2H delafossite CuO2Y by PBEsol+U => volume 15.2 Å³ per atom
AlB2-type TiB2 (space group P6/mmm) by hybrid DFT (HSE06) => density of states within about 0.2 eV of the Fermi level 0.116 states/eV per atom
Co5Cu4Ni (space group P3m1) by hybrid DFT (HSE06) (remark: doubtful) => volume 11.7 Å³ per atom
Ni8Zr (space group I4/mmm), non-spin-polarized by TASK => calculated band gap 0.00 eV
BiP4S4Sb3 (space group P1) by DFT-LDA => volume 24.0 Å³ per atom
HfCuGe (space group P63/mmc) by hybrid DFT (HSE06) => volume 16.0 Å³ per atom
CoFe5Ni4 (space group Cmmm) by DFT (r2SCAN) => density of states within about 0.2 eV of the Fermi level 0.703 states/eV per atom, spin polarisation near the Fermi level -62.02 %, largest spin moment on one atom 2.854 μB
Ba2Pd6GaAs (space group R-3m) by hybrid DFT (HSE06) => volume 22.1 Å³ per atom
Ni6TaV2Zn3 (space group Cmmm) by BEEF-vdW => energy of formation -0.23 eV per atom
AsO2 (space group C2/m) by rev-vdW-DF2 (remark: doubtful) => mean electron mass 0.90 electron masses
Bi2O2Se (space group I4/mmm) by DFT (r2SCAN) => mean electron mass 0.18 electron masses [measured: electron mass 0.37 m_e (along c)]
Cu2Ni5Ru (space group P-6m2) by DFT (r2SCAN) => net moment 0.57 μB per atom
BaIrO4Sr (space group Cmmm) by mBEEF => calculated band gap 0.00 eV
FeCo3 (space group P-6m2) by DFT (PBEsol) => volume 10.6 Å³ per atom
CrIrMn2 (space group Fm-3m) by PET-OMat-S (machine-learned potential) => energy of formation -0.13 eV per atom
Ca2MgPt4Al3 (space group P-4m2) by hybrid DFT (HSE06) => density of states within about 0.2 eV of the Fermi level 0.315 states/eV per atom